Compound, Symmetry, experiment, Functional, Result
tetragonal Ni₁₉Ta₄Ti₃Te₂, P4̄m2, -, r2SCAN, computed band gap 0.00 eV
triclinic Tb₂Ge₂O₇, P1, -, r²SCAN+rVV10, compression modulus 136 GPa
rhombohedral Mn₄Si₃P, R3, -, r2SCAN, atomic volume 11.6 Å³/atom
orthorhombic InBr, Cmcm, "band gap = 2.13 eV (an indirect exciton gap, at 2 K, by wavelength-modulated absorption, on a single crystal)", HSE06, computed band gap 1.40 eV